## Al4TaTi in No. 63
PBEsol+DMFT results
largest paramagnetic-state d-shell local moment at long times: 0.129 Bohr magnetons
maximum equal-time d-shell moment: 1.636 Bohr magnetons
effective mass enhancement: 1.088

## CuMo4Nb5 in No. 123
r2SCAN+SOC results
density of states N(E) averaged over approximately EF ± 0.2 eV: 0.724 states/eV per atom

## beta-CaB4O7, cadmium dopant on a boron site (site 2 of 2), 1 out of 16
TASK results
net magnetic moment of the simulation cell (spin only): 1 Bohr magnetons
highest spin magnetic moment among all atomic sites: 0.568 Bohr magnetons

## SnCdPbS3(11-20) surface in No. 156, 6.0 Å thick layer
HSE results
IP: 5.14 eV

## Al6PAs5 in R3
PET-OMAD-S+D3(BJ) (machine-learned potential) results
elastic modulus C44: 29.19 GPa
highest zone-center phonon frequency of the computed cell: 416.0 cm^-1
Poisson's ratio (Voigt–Reuss–Hill average): 0.291
estimated Vickers hardness (empirical correlation): 5.390 GPa
aggregate compressional wave velocity VP: 5.800 km s⁻¹
transverse sound velocity vt of the polycrystalline aggregate: 3.150 km s⁻¹

## ZnNiHfMg(110) surface in No. 216, 11.1 Å thick layer
GGA-PBEsol results
work function Φ: 4.12 eV

## Ti9InAl2 in P4/mmm
r²SCAN results
a: 4.080 angstrom
lattice constant c: 12.24 angstrom

## MnV2Ti in No. 71
LDA results
density of states N(E) averaged over approximately EF ± 0.2 eV: 1.030 states/eV per atom
avg. Fermi velocity vF: 3.090 10⁵ m/s

## HfPt2S3Se3, sheet
TM results
remark: doubtful
IP: 5.65 eV

## Bi2CaO4 in No. 43
GGA-PBEsol results
lowest zone-centre optic mode frequency (negative when imaginary): 43.98 cm^-1

## Ga4Rh5Fe in No. 123
PET-OMat-S (machine-learned potential) results
V/N: 13.9 Å³ per atom

## Al3Cu2 in No. 164
r²SCAN results
a: 4.098 angstrom
lattice constant c: 4.992 angstrom
crystal density: 4.758 g/cc
mean distance to the closest neighbouring atom: 2.456 angstrom
avg. distance from Cu to its 11 NNs: 2.609 angstrom
measured: a = 4.106, c = 5.094 Å (powder)

## Cd4Zn4S7Te in Pm, neutral Te-on-Cd antisite (site 4 of 4), 32-atom cell, from the pure elements
r2SCAN+D3(BJ) results
formation energy: 3.36 eV

## NbScC2 in No. 194, lanthanum dopant on a scandium site, 1 out of 8
GGA-PBEsol results
density of states N(E) averaged over approximately EF ± 0.4 eV: 0.288 states/eV per atom

## CuCsBr3 in No. 139
PET-OMat-S (machine-learned potential) results
enthalpy of formation: -1.07 eV atom⁻¹

## Ga4In2P5As in No. 156, lead dopant on a gallium site (site 2 of 4), 1 out of 16
GGA-PBEsol results
remark: doubtful: the moment doesn't fit the electron count, so bands are partly filled on this k-mesh
calculated ε(lowest unoccupied) − ε(highest occupied): 0.000 eV

## TaNi3 in Pm-3n, neutral Ta vacancy, 32-atom cell, Ni-rich
HSE results
remark: doubtful: it includes the strain energy of another functional's geometry
formation energy: 4.69 eV

## Ta2Ca2O7(110) surface in No. 12, 5.4 Å thick layer
HSE results
electron affinity (EA): 2.42 eV

## Zn9Cu3Mg in No. 2, neutral zinc vacancy defect (14-fold site), 26-atom supercell, referenced to the pure elements
r²SCAN results
formation energy: 0.46 eV

## CoRhHfSc(110) surface in No. 216, 6.7 Å thick layer
GGA-PBEsol results
remark: doubtful
density of states N(E) averaged over approximately EF ± 0.2 eV: 0.657 states/eV per atom

## NbPt in P4/mmm, Zr substituting for Nb, 1 in 16
r²SCAN results
a: 2.810 angstrom
lattice constant c: 4.116 angstrom
doped-site bond distance d_avg, averaged over the 12 nearest neighbours: 2.876 angstrom
volumetric strain based on volume per atom: 0.598 %

## SnVO4 in No. 65
r²SCAN results
incompressibility: 234 GPa

## ZnMgS2(010) surface in No. 62, 9.1 Å thick layer
GGA-PBEsol results
surface energy γ: 0.69 J m-2

## Nb2ScB6(10-10) surface in No. 191, 4.6 Å thick layer
GGA-PBEsol results
work function Φ: 4.79 eV